Computed values

La$_{6}$N$_{4}$TeS in C2/m, #12 by HSE06 => density of states N(E) averaged over approximately E$_{F}$ ± 0.4 eV 0.196 states/eV per atom
PtSi2 in Fm-3m by AM05 => density of states N(E) averaged over approximately E$_{F}$ ± 0.4 eV 0.306 states/eV per atom
Hf3MoGa2 in P2/m by PBEsol => density of states N(E) averaged over approximately E$_{F}$ ± 0.4 eV 0.410 states/eV per atom, highest Gamma-point phonon wavenumber of the calculated cell 234.1 cm^-1
Pt$_{3}$Au$_{6}$ZnHg$_{2}$ in Cmm2, #35, under biaxial strain of -2% in the (100) plane by GAM => density of states N(E) averaged over approximately E$_{F}$ ± 0.4 eV 0.321 states/eV per atom, average of the two in-plane principal stresses (tension taken as positive) -2.048 GPa
NbWMo4 in P-1 by PBEsol => density of states N(E) averaged over approximately E$_{F}$ ± 0.4 eV 0.528 states/eV per atom
Hf$_{3}$ZrV$_{2}$N$_{6}$ in P$\bar{6}$m2, #187 by rVV10 => density of states N(E) averaged over approximately E$_{F}$ ± 0.4 eV 0.546 states/eV per atom
HfZrTi$_{2}$Ge$_{2}$Si$_{6}$ in C2, #5 by MS2 => density of states N(E) averaged over approximately E$_{F}$ ± 0.4 eV 0.342 states/eV per atom
Ti3AuN2 in P63/mmc by PBEsol => density of states N(E) averaged over approximately E$_{F}$ ± 0.4 eV 0.573 states/eV per atom, Voigt–Reuss–Hill shear modulus 94.66 GPa, aggregate Young's modulus Y (VRH) 247.8 GPa, elastic modulus C$_{11}$ 352.4 GPa, elastic modulus C$_{12}$ 127.6 GPa, elastic modulus C$_{13}$ 162.5 GPa
AgTlTe2 in C2/m by GAM (remark: doubtful: this method may have relaxed the cell to another structure than the given one) => density of states N(E) averaged over approximately E$_{F}$ ± 0.4 eV 0.755 states/eV per atom
θ-MnN, uniaxial strain ε = -3% along [110] by AM05 => density of states N(E) averaged over approximately E$_{F}$ ± 0.4 eV 0.475 states/eV per atom, maximum local spin moment 3.101 μB; vs lab value: unstrained MnN (theta-MnN, tetragonally distorted NaCl type, I4/mmm): ordered moment = 3.3 μB (for Mn, 300 K, neutron powder diffraction)
Ag$_{2}$O in Pnma, #62 by r2SCAN => density of states N(E) averaged over approximately E$_{F}$ ± 0.4 eV 0.210 states/eV per atom
Co$_{5}$NiPt$_{3}$ in P31m, #157 by r2SCAN+rVV10 => density of states N(E) averaged over approximately E$_{F}$ ± 0.4 eV 0.856 states/eV per atom, electron spin polarization in an energy window around E$_{F}$ -65.18 %, maximum local spin moment 2.061 μB, excess enthalpy over a mechanical mixture of P$\bar{3}$m1 Ni$_{2}$Pt and P$\bar{3}$m1 Co$_{2}$Pt -6.816 meV/atom
CrPt$_{5}$ in P4/mmm, #123 by PBEsol => density of states N(E) averaged over approximately E$_{F}$ ± 0.4 eV 1.201 states/eV per atom, electron spin polarization in an energy window around E$_{F}$ 4.82 %, maximum local spin moment 0.464 μB
ZrV$_{5}$ in P2/m, #10 by BEEF-vdW => density of states N(E) averaged over approximately E$_{F}$ ± 0.4 eV 1.725 states/eV per atom
SrZn$_{2}$GaGe in Fmm2, #42 by HSEsol => density of states N(E) averaged over approximately E$_{F}$ ± 0.4 eV 0.189 states/eV per atom
rock-salt ZrC in Fm-3m by r2SCAN => density of states N(E) averaged over approximately E$_{F}$ ± 0.4 eV 0.136 states/eV per atom